First-principles data

- Ag6SrGe2 [P4/mmm]: r2SCAN cell volume per atom 19.7 A^3/atom
- CdHgTeS [R3m], start: HSE06: GW (G0W0@HSE06) calculated energy gap 0.50 eV
- Nb7CrSi8O32 [I-42m]: r2SCAN maximum atomic magnetic moment μ_max 3.11 Bohr magnetons, magnetization 0.21 T, absolute value of the spin polarization at EF 100 %, magnetic energy difference ΔE = E_other − EFM (lowest-energy other order) 4 meV per magnetic atom
- Be4CdTe5 [I-4m2], nitrogen incorporated on the tellurium sublattice: a hydrogen-like model (on r²SCAN+rVV10's band mass) (remark: a hydrogen-like estimate) acceptor level above the VBM 0.09 eV, trap depth of the deepest defect level, relative to the nearest band edge 0.09 eV
- Cu3Li2KAs2 [R-3m]: r2SCAN bulk modulus K 27 GPa
- CaZr4Te2Se6 [C2/m]: r2SCAN enthalpy of formation -1.56 eV atom⁻¹
- Cu5O10P2(110) [P-1]: r²SCAN+U surface energy per unit area 0.66 J m-2
- Al8PdSi7O28 [P1]: r2SCAN mass density 3.43 g/cc, ΔE vs. competing phases 87 meV per atom, atomisation energy per atom 6.19 eV atom⁻¹
- Ba8Zn7PtC8O24F16 [Pm]: r2SCAN modulus of rigidity 32 GPa, E 82 GPa
- AlFe2Tb [P-3m1]: r2SCAN (remark: 4f moments left out) maximum atomic magnetic moment μ_max 2.69 Bohr magnetons, magnetization 0.75 T, absolute value of the spin polarization at EF 28 %, magnetic energy difference ΔE = E_other − EFM (lowest-energy other order) 11 meV per magnetic atom
- YEu [P-3m1]: r2SCAN magnetic moment 3.65 μ_B/atom
- SnNi7Ge12O32 [Cm]: r²SCAN+U cell volume per atom 10.6 A^3/atom
- MnRhBi3 [Cmmm]: r²SCAN+rVV10 average formation energy E_f for a vacancy set 0.95 eV
- YTl3S3 [P2_1/m]: r²SCAN+rVV10 magnetic moment 0.00 μ_B/atom
- Sc6MgS8 [P-1]: r2SCAN cell volume per atom 18.7 A^3/atom
- Sc3Sb2S [P-3m1]: r²SCAN, harmonic r2SCAN-calculated lowest optical vibrational frequency at Γ (minus sign for imaginary modes) 97 cm^-1, r2SCAN maximum zone-center phonon frequency without the nonanalytic correction 275 cm^-1, ω_min at cell-doubling q-points (r2SCAN, negative if imaginary) 52 cm^-1, wavenumber of the largest imaginary mode at the r²SCAN level (written as negative, 0 if absent) 0 cm^-1, upper limit of the r2SCAN phonon spectrum 278 cm^-1, r²SCAN mean phonon frequency 171 cm^-1
- P4O6 [P21/m]: r²SCAN+rVV10 enthalpy of formation -1.63 eV atom⁻¹ [expt.: formation enthalpy = -1640 kJ/mol (monoclinic, 298 K)]
- bismuth diselenide [C2/m]: rev-vdW-DF2 cell volume per atom 27.8 A^3/atom
- Pd8MgSb2 [Immm]: r2SCAN *CO adsorption energy ΔE from r2SCAN -1.85 eV
- CuMgHo [P-62m]: r2SCAN mass density 6.72 g/cc, density of states at the Fermi energy 0.726 per eV per atom
- PbCu3O6 [Cmmm]: r2SCAN cell volume per atom 10.8 A^3/atom
- delafossite CuLaO2 [R-3m], neutral vacant oxygen site, O-rich: r2SCAN E_f 5.39 eV
- C12F12 [P6_3/m]: r²SCAN+rVV10 bulk modulus K 14 GPa
- phenacite-type ZnLiAsO4: r²SCAN+rVV10 cell volume per atom 12.6 A^3/atom
- PSe(10-2) [P2_1/c]: r²SCAN+rVV10 surface energy per unit area 0.15 J m-2
- GaAu8 [Immm]: r2SCAN modulus of rigidity 10 GPa, E 31 GPa
- La5In2Ge [I4/mcm]: r2SCAN maximum atomic magnetic moment μ_max 0.22 Bohr magnetons, magnetization 0.06 T, absolute value of the spin polarization at EF 43 %, magnetic energy difference ΔE = E_other − EFM (lowest-energy other order) 9 meV per magnetic atom
- SnCrSbO6 [P4_2nm]: r²SCAN+U calculated energy gap 2.32 eV
- cubic zinc sulfide(110): HSE06, as a correction to r²SCAN+rVV10 HSE06 ionisation potential (IP) 6.75 eV, EA (HSE06, most stable surface) 3.29 eV [expt.: ionisation energy = 7.5 eV ((110) face, photoemission), electron affinity = 3.8 eV ((110) face, photoemission ionisation energy minus band gap)]
- Ni2Sr2Si [R-3m]: r²SCAN+rVV10 enthalpy of formation -0.37 eV atom⁻¹
- Al2SiS [I-42d]: r2SCAN bulk modulus K 72 GPa
- Zr2SiAsTe2 [P-4m2]: r2SCAN modulus of rigidity 27 GPa, E 66 GPa